{"compound": "orthorhombic IrAsTe", "space_group": "#29", "method": "GGA-PBEsol", "remark": "doubtful", "orientationally averaged electronic relative permittivity εr,∞": 19.33, "directionally averaged lattice thermal conductivity κL at 300 K [W/m-K]": 21.48, "average lattice thermal conductivity of the isotopically pure crystal at 300 K [W/m-K]": 22.09, "static refractive index n(0) averaged over directions": 4.397}
{"compound": "Y2SH4", "space_group": "R-3m", "method": "LDA", "enthalpy of formation [eV atom⁻¹]": -1.24}
{"compound": "monoclinic ordered ScOI0.75Br0.25", "space_group": "#8", "method": "DD-r2SCANH+SOC", "calculated minimum direct band gap [eV]": 3.951}
{"compound": "rhombohedral Mo2Ru4AgAl", "space_group": "#166", "system": "under uniaxial strain of -3.6% in the [0001] direction, other dimensions fixed", "method": "PET-OMat-S (machine-learned potential)", "remark": "without LO-TO splitting", "highest-frequency Γ mode without LO–TO splitting [cm⁻¹]": 401}
{"compound": "tetragonal CsNaPdH2", "space_group": "#107", "system": "(001) in-plane biaxial strain of -1.5%", "method": "LDA", "E(ε) − E(0) [meV atom⁻¹]": 1.276, "mean biaxial stress (tension positive) [GPa]": -0.690}
{"compound": "orthorhombic AuAgIn3Sn", "space_group": "#25", "system": "under 1.5 GPa pressure", "method": "r²SCAN", "average volume per atom [A^3/atom]": 23.7}
{"compound": "SiTeS", "space_group": "Ima2", "method": "r2SCAN+D3(BJ)", "calculated density [g/cc]": 3.410, "average nearest-neighbor distance ⟨dNN⟩ [Å]": 2.266, "cell parameter a [Å]": 5.888, "cell parameter along the b axis [Å]": 5.961, "lattice parameter c [Å]": 10.42, "average distance d_avg from S to the 2 nearest atoms [Å]": 2.150}
{"compound": "IrSbAs", "space_group": "P21/c", "method": "LDA", "calculated E_gap [eV]": 0.68, "lab value": "IrSbAs (phase not stated): band gap = 0.4 eV (ceramic, approximate thermal gap, sintered sample, data up to 800 K, resistivity versus temperature)"}
{"compound": "CsY2TlTe4", "space_group": "P-6m2", "method": "HSE", "lowest optical phonon frequency at Γ (imaginary shown as negative) [cm⁻¹]": 28.84}
{"compound": "trigonal ZrMoC", "space_group": "#157", "method": "GGA-PBEsol", "remark": "doubtful", "e-ph resistivity at 300 K (I ∥ ab) [μΩ-cm]": 98.90, "phonon contribution to the c-axis resistivity at 300 K [μΩ-cm]": 102.0, "electron-phonon coupling constant λ": 0.376, "electron MFP at 300 K [nm]": 3.537}
{"compound": "tetragonal YScV2O8", "space_group": "#82", "system": "(001) in-plane biaxial strain of -0.75%", "method": "MS-PBEl", "E(ε) − E(0) [meV atom⁻¹]": 1.374, "mean biaxial stress (tension positive) [GPa]": -2.170}
{"compound": "CuSi2", "space_group": "Fm-3m", "method": "SCAN", "enthalpy of formation [eV atom⁻¹]": 0.26}
{"compound": "orthorhombic ordered Sr0.5Ca0.5PtGeSi2", "space_group": "#38", "method": "GGA-PBEsol", "enthalpy of formation [eV atom⁻¹]": -0.69}
{"compound": "tetragonal Rb2MgCl2Br2", "space_group": "#139", "method": "r²SCAN", "remark": "without LO-TO splitting", "highest-frequency Γ mode without LO–TO splitting [cm⁻¹]": 256}
{"compound": "orthorhombic W2TiC2Si", "space_group": "#38", "method": "HSE", "remark": "doubtful: it includes the strain energy of another functional's geometry", "enthalpy of formation [eV atom⁻¹]": -0.15}
{"compound": "trigonal Mg2Cd3HgSe6", "space_group": "#156", "method": "AM05", "average volume per atom [A^3/atom]": 28.0}
{"compound": "α-cristobalite germanium(IV) oxide", "space_group": "#92", "method": "r2SCAN+D3(BJ)-ATM", "lowest optical phonon frequency at Γ (imaginary shown as negative) [cm⁻¹]": 73.67, "orientationally averaged electronic relative permittivity εr,∞": 2.828, "static refractive index n(0) averaged over directions": 1.682, "extraordinary minus ordinary refractive index": -0.006, "lab value": "GeO2 (P42/mnm): electronic permittivity = 4.4 (along c); GeO2 (amorphous): refractive index = 1.6; GeO2 (hexagonal, P3121): size of the birefringence = 0.04"}
{"compound": "rhombohedral tetraarsenic triselenide (As4Se3)", "space_group": "#166", "system": "under 3 GPa pressure", "method": "vdW-DF3-opt1", "lowest optical phonon frequency at Γ (imaginary shown as negative) [cm⁻¹]": 50.45}
{"compound": "orthorhombic AuNCO", "space_group": "#63", "method": "vdW-DF2", "enthalpy of formation [eV atom⁻¹]": 0.24}
{"compound": "monoclinic HfTaWMo", "space_group": "#6", "system": "with the lattice vectors of TiTaWMo", "method": "HSE12s", "DOS within ~0.2 eV of EF [states/eV per atom]": 0.760, "mean Fermi speed [10⁵ m/s]": 5.014}
{"compound": "MgCdSe2", "space_group": "I-42d", "method": "MACE-MPA-0 (machine-learned potential)", "average volume per atom [A^3/atom]": 28.6}
{"compound": "orthorhombic Hf2SnTiO8", "space_group": "#35", "method": "HSE", "calculated minimum direct band gap [eV]": 4.117}
{"compound": "NbPt2", "space_group": "Immm", "system": "+1.5% shear strain between [100] and [001]", "method": "HSE", "calculated E_gap [eV]": 0.00}
{"compound": "Na2InGaSe4", "space_group": "I-42m", "method": "HSE", "average volume per atom [A^3/atom]": 28.8}
{"compound": "La2CuO2", "space_group": "I4/mmm", "system": "on the lattice of La2ZnO2", "method": "r²SCAN", "DOS within ~0.2 eV of EF [states/eV per atom]": 0.351, "direction-averaged Drude plasma frequency [eV]": 2.947, "unscreened plasma energy in the basal plane [eV]": 3.592, "ωp ∥ c [eV]": 0.500, "ρ0λ averaged over transport directions [10⁻¹⁶ Ω m²]": 26.86, "resistivity–mean free path product in the basal plane [10⁻¹⁶ Ω m²]": 18.06}
{"compound": "tetragonal silver metaborate (AgBO2)", "space_group": "#122", "method": "r2SCAN+D4", "enthalpy of formation [eV atom⁻¹]": -1.62}
{"compound": "LiIO3", "space_group": "P63", "system": "+1.6% biaxial strain in the (0001) plane", "method": "M06-2X", "calculated minimum direct band gap [eV]": 8.539}
{"compound": "Hf2MoCu", "space_group": "Fm-3m", "method": "PET-OMAD-S (machine-learned potential)", "Voigt–Reuss–Hill shear modulus [GPa]": 55.59, "modulus of elasticity (Hill average) [GPa]": 148.2, "single-crystal elastic constant C11 [GPa]": 198.2, "single-crystal elastic constant C12 [GPa]": 122.8, "single-crystal elastic constant C44 [GPa]": 72.12, "Poisson's ratio (Voigt–Reuss–Hill average)": 0.333}
{"compound": "tetragonal Ca2MgNBi", "space_group": "#123", "method": "GGA-PBEsol", "single-crystal elastic constant C44 [GPa]": 63.89, "Poisson's ratio (Voigt–Reuss–Hill average)": 0.183, "vL (polycrystal) [km s⁻¹]": 5.038, "polycrystalline shear wave velocity [km s⁻¹]": 3.137, "Debye temperature from elastic wave velocities [K]": 374.1}
{"compound": "rhombohedral ordered Mg0.25Cd0.75S0.5Se0.5", "space_group": "#160", "system": "under 3 GPa pressure", "method": "GGA-PBEsol", "remark": "without LO-TO splitting", "highest-frequency Γ mode without LO–TO splitting [cm⁻¹]": 333}
{"compound": "orthorhombic Hf2TiZr6Ag3", "space_group": "#65", "method": "PET-MAD-S 1.6 (machine-learned potential)", "enthalpy of formation [eV atom⁻¹]": -0.01}
{"compound": "triclinic ordered Hf0.5Ti0.5SSe", "space_group": "#1", "method": "r2SCAN+D3(BJ)", "cell parameter a [Å]": 3.587, "cell parameter along the b axis [Å]": 6.216, "lattice parameter c [Å]": 6.958, "calculated density [g/cc]": 5.594, "average nearest-neighbor distance ⟨dNN⟩ [Å]": 2.478, "average distance d_avg from Ti to the 6 nearest atoms [Å]": 2.510}